Calculated properties

HSE06@PBE predicts that cubic BaZrO3 (Pm-3m) (-0.8% biaxial strain in the (110) plane) has a calculated energy gap of 4.94 eV. In the lab, unstrained BaZrO3 (cubic perovskite, Pm-3m) shows a band gap of 4.8 eV (powder, UV-visible spectroscopy).
Stillinger-Weber (force field) gives a sheet of MoSSe (+4.8% biaxial strain in its plane) a wavenumber of the lowest-lying optical phonon at the Brillouin zone centre (negative if imaginary) of 121.5 cm-1.
MACE-MPA-0 (machine-learned potential) predicts that tetragonal Pb2ZrSnO6 (I4mm, tetragonal) has an E − E(Pmm2 ordering) of -12.30 meV atom⁻¹.
r²SCAN gives Cd2TiSnO6 (R3) (-1% biaxial strain in the (0001) plane) an εzz (z normal to the (0001) plane) of 1.044 %.